Sr12Ti10GeSiO36 [P2/m] by r2SCAN => volume 11.7 Å³ per atom
Sr15W8PoO40 [P1] by r2SCAN => volume 14.0 Å³ per atom
CsY10O10 [I4/mmm] by r²SCAN+rVV10 => volume 23.6 Å³ per atom
RuZn3 [I4/mmm] by r2SCAN => volume 13.5 Å³ per atom [measured: volume 13.80 Å³/atom (293 K, diffraction)]